Calculated properties

revPBE run on half-Heusler HoNiSb (remark: 4f levels left out) finished: computed band-gap energy = 0.29 eV [lab value: band gap = 0.15 eV (thermal activation gap)]
PBE0 run on tetragonal CdMoTeO6 (P-42_1m) finished: formation energy from the elements = -1.49 eV atom⁻¹
PBEsol run on AlB2-type CrB2 finished: cell volume per atom = 7.5 Å^3/atom [lab value: volume = 7.82 Å³/atom (diffraction)]
HSE06 run on β-KBiSe2 finished: computed smallest direct gap = 2.13 eV [lab value: KBiSe2 (alloy, Fm-3m): band gap = 0.84 eV (diffuse reflectance)]
LC-ωPBE run on monoclinic Bi2CdS4 (C2/m), structure from r2SCAN with the rVV10 vdW correction finished: computed smallest direct gap = 6.40 eV
HSE06 run on rhombohedral MnPSe3 (R-3), structure from r2SCAN with the rVV10 vdW correction finished: computed band-gap energy = 2.43 eV [lab value: optical gap = 2.5 eV]
r2SCAN-L run on zinc-blende AlAs finished: formation energy from the elements = -0.60 eV atom⁻¹ [lab value: formation enthalpy = -27.8 kcal/mol (298 K)]
r2SCAN+rVV10 run on Ag8SnSe6 (Pmn21) (remark: it relaxed far from the starting structure) finished: cell volume per atom = 22.6 Å^3/atom [lab value: volume = 22.80 Å³/atom (diffraction)]
HSE06 run on monoclinic H4B2O4 (P2_1/c) finished: computed band-gap energy = 6.44 eV
LAK run on cubic YbP (Fm-3m) finished: unit-cell parameter a = 5.657 Å [lab value: a = 5.555 Å (NaCl type)]
RPBE run on rhombohedral ReCl3 (R-3m) (remark: it relaxed far from the starting structure) finished: unit-cell parameter a = 10.544 Å, c = 26.657 Å [lab value: a = 10.27, c = 20.37 Å]
vdW-DF2 run on cubic BaSrTi2O6 (Fm-3m) finished: unit-cell parameter a = 8.082 Å
rVV10 run on trigonal Pb5Ge3O11 (P3) finished: elastic stiffness coefficient c33 = 95.3 GPa, elastic stiffness coefficient c44 = 19.9 GPa, elastic stiffness coefficient c66 = 21.3 GPa [lab value: C33 = 94.2 GPa (298 K, ultrasonic), C44 = 22.3 GPa (298 K, ultrasonic), C66 = 21.1 GPa (298 K, ultrasonic)]
HSE06 with spin-orbit coupling run on defect chalcopyrite CdIn2Te4, structure from r2SCAN with the rVV10 vdW correction finished: computed smallest direct gap = 1.36 eV [lab value: smallest direct gap = 1.25 eV (293 K, unpolarized, optical absorption)]
HSE06 run on calcium ferrite-type SrIn2O4 finished: formation energy from the elements = -2.01 eV atom⁻¹
BEEF-vdW run on rock-salt NaCl finished: longitudinal sound speed = 4.61 km/s, transverse sound velocity = 2.71 km/s, Debye characteristic temperature = 313 K [lab value: longitudinal speed of sound = 4.51 km/s (halite, 298 K, isotropic average from elastic moduli), transverse speed of sound = 2.62 km/s (isotropic average), Debye temperature = 320 K (calorimetric, limit T to 0 K)]
PBE0 run on C15 CePt2 finished: site-resolved spin magnetic moment of Ce = 1.00 μB
BLYP run on wakefieldite-(Nd) (NdVO4) (remark: the highest of several in any direction) finished: Γ-point LO phonon wavenumber = 896 cm-1
SCAN run on hexagonal Bi2Ge3O9 (P6_3/m) finished: cell volume per atom = 14.9 Å^3/atom [lab value: volume = 14.86 Å³/atom (diffraction)]
LDA run on Bi3FeMo2O12 (C2/c) finished: electronic dielectric constant = 6.98
optB86b-vdW run on cubic LiI (Fm-3m) finished: computed band-gap energy = 4.40 eV [lab value: band gap = 6.1 eV (rock salt, mostly low-temperature values)]
SCAN run on monoclinic K2AgIn3Se6 (C2/c) finished: formation energy from the elements = -0.88 eV atom⁻¹
PBE run on Cs3Nb2AsSe11 (Cc) finished: cell volume per atom = 34.4 Å^3/atom [lab value: volume = 31.08 Å³/atom (diffraction)]
LAK run on hcp Ru (P6_3/mmc) finished: longitudinal sound speed = 6.70 km/s, transverse sound velocity = 3.91 km/s, Debye characteristic temperature = 535 K [lab value: longitudinal speed of sound = 6530 m/s (hcp, 293 K), transverse speed of sound = 3740 m/s (hcp), Debye temperature = 580 K (A3)]